When Co5AgCu2 in Pm is calculated with MACE-MPA-0 (machine-learned potential), the volume is 12.1 Å³ per atom.
We ran EAM (force field) on CuCo2Ni3 in C2/m and found that its volume is 11.1 Å³ per atom.
When MgCo6Ge6 in P6/mmm is calculated with r²SCAN, the volume is 12.8 Å³ per atom. Experiment gives it a volume of 13.27 Å³/atom (diffraction).
When Ca4SeTe3 in P-4m2 is calculated with PET-OMAD-S (machine-learned potential), the volume is 35.8 Å³ per atom.
We ran PET-OMAD-S (machine-learned potential) on HgCd3Zn3Se7 in R3m and found that its volume is 25.7 Å³ per atom.
When GeSi7 in R3m (+1.5% uniaxial deformation along [0001]) is calculated with PET-OMat-S (machine-learned potential), the volume is 21.0 Å³ per atom.
When Li2FeC2O6 in P2_1/c is calculated with PBE+U, the volume is 13.4 Å³ per atom.
When NaBiTe2 in P3m1 is calculated with LDA, the volume is 37.8 Å³ per atom.
When defect chalcopyrite HgGa2Se4 in I-4 (+1% biaxial strain in the (001) plane) is calculated with GGA-PBEsol, the volume is 25.7 Å³ per atom.
When Ni2Sn in P63/mmc (at 10 GPa) is calculated with vdW-DF-cx, the volume is 13.0 Å³ per atom.
We ran GGA-PBE on rock-salt ZrC in Fm-3m and found that its volume is 13.2 Å³ per atom. Experimentally, it has a volume of 12.98 Å³/atom (298 K, diffraction).
We ran PBE+D3(BJ) on MgZnO2 in Pmn2_1 (-0.5% isotropic strain within the (001) plane) and found that its volume is 12.6 Å³ per atom.